First-principles data

Experiment gives O2 Te1 (P41212) a volume of 14.66 Å³/atom (diffraction).
Q: What does PBEsol+D3 give for O2 Te1 in Pmc2₁?
A: The mean atomic volume is 14.4 A^3/atom.

Q: What does SevenNet-l3i5 (machine-learned potential) give for BaSnS3 in C2/m?
A: The E_f is -1.07 eV atom⁻¹.

Q: What does PET-OMat-S (machine-learned potential) give for SrPtSb-type BaPtAs?
A: The lowest zone-center optical phonon frequency (negative if imaginary) is 53.43 1/cm.

As measured, WO3 (P21/c) has a band gap of 2.8 eV (n-type).
Task: estimate the EV93 result for alpha-WO₃ in P4/ncc (-3% strain applied along the [110] axis).
Answer: calculated E_g 1.58 eV

Q: What does HSE06 give for Ba4 Br3 I2 P1 in Cm (remark: doubtful: it includes the strain energy of another functional's geometry)?
A: The mixing energy relative to Ba₄PI₅ and Ba₄PBr₅ in the C2/m structure is 10.30 meV per atom.

Q: What does PBEsol+SOC give for Fe3 Ge1 Ni4 in P4/mmm (at a pressure of 8 GPa)?
A: The N(E) within ~0.2 eV of E_F is 0.803 states/eV per atom, the highest spin magnetic moment among all atomic sites is 2.613 μB and the largest orbital moment magnitude on any atom is 0.062 μB.

Task: estimate the GGA-PBEsol result for C1 Ga1 V2 in P6₃/mmc (+2.4% strain applied along the [112̄0] axis).
Answer: mean atomic volume 11.7 A^3/atom

Q: What does rMS-RPBEl give for Al3 Pt1 Ru2 in P4/mmm (remark: doubtful: it includes the strain energy of another functional's geometry)?
A: The E_f is -0.89 eV atom⁻¹.

When Cu2ZnSiTe4 (I-42m) is measured, the band gap is 1.47 eV (tetragonal).
Q: What does HSE06 give for stannite-type Cu₂ZnSiTe₄?
A: The calculated E_g is 1.12 eV.

Task: estimate the r²SCAN result for C1 N4 Ti2 in P3̄m1.
Answer: calculated E_g 1.13 eV

Q: What does LDA give for Ga2AsSb in P4/nmm (on the lattice of In2AsSb)?
A: The N(E) within ~0.2 eV of E_F is 0.429 states/eV per atom.

Q: What does LDA give for La6 Mo1 O12 in R3̄ ((101̄0)-plane biaxial strain: +1.5%)?
A: The calculated E_g is 2.50 eV.

Q: What does GGA-PBEsol give for VCrIr3Mn3 in P-6m2 (+2% uniaxial strain along [11-20]) (remark: without LO-TO splitting)?
A: The maximum zone-center phonon frequency (no LO-TO splitting) is 291 1/cm.

Task: estimate the HSE06 result for GeSb4Se7 in P-3m1.
Answer: calculated E_g 0.37 eV

Q: What does r²SCAN give for In1 Mg1 Zn6 in P6̄m2 (in the MgCu₆In lattice)?
A: The resistivity ρ at 300 K is 8.0 μΩ cm.

Task: estimate the r²SCAN result for Hf2RuCu in Fm-3m (-0.8% uniaxial strain along [110]).
Answer: lowest zone-center optical phonon frequency (negative if imaginary) 117.4 1/cm

Task: estimate the r²SCAN result for Ca2 Cs1 O5 Ta1 in Immm (in the RbCa₂TaO₅ lattice).
Answer: lowest zone-center optical phonon frequency (negative if imaginary) 90.40 1/cm, mean high-frequency relative permittivity 3.944 and n_∞ (orientational average) 1.986

Task: estimate the GGA-PBEsol result for Hf2 Ir1 in I4/mmm.
Answer: Θ_D (elastic) 241.3 K

Q: What does HSE06 give for Eu1 Si2 in I4/mmm?
A: The net magnetization is 2.32 μB per atom.

Task: estimate the LDA result for Ba3 O8 Sb2 in R3̄m ((0001)-plane biaxial strain: +2.4%).
Answer: mean atomic volume 17.2 A^3/atom

Task: estimate the SevenNet-0 (machine-learned potential) result for Ca1 Ga1 In1 S4 in P4/nbm.
Answer: B_0 35 GPa

Task: estimate the LDA result for N2 Ti1 W1 in I4₁/amd (remark: doubtful: it includes the strain energy of another functional's geometry).
Answer: E_f -1.23 eV atom⁻¹

Q: What does HSE06 give for ZrTiNi2Ge2 in R3m?
A: The calculated E_g is 0.82 eV.

Q: What does r²SCAN give for Al1 Cd1 Lu1 Se3 Te1 in P1?
A: The lowest zone-center optical phonon frequency (negative if imaginary) is 45.64 1/cm, the mean high-frequency relative permittivity is 5.672 and the n_∞ (orientational average) is 2.382.